(1 1 0)-oriented tetragonal LaVO4 surface, slab thickness = 5.3 Å by HSE06 -> calculated band gap 4.84 eV [experimental value: bulk LaVO4 (monoclinic monazite, P21/c): band gap = 3.5 eV (powder)]
(0001)-oriented hexagonal Li3Bi surface in P63/mmc, slab thickness = 8.5 Å by PBE -> surface energy 0.32 J/m²
(0001)-oriented hexagonal Mn3Ir surface in P63/mmc, slab thickness = 6.0 Å by LDA (remark: doubtful) -> work function 5.05 eV
In4Se3S in P3m1, neutral Se vacancy (site 2 of 3), 32-atom cell by HSE06@PBE -> calculated widest gap near the Fermi level 0.863 eV, calculated gap between filled and empty levels 0.863 eV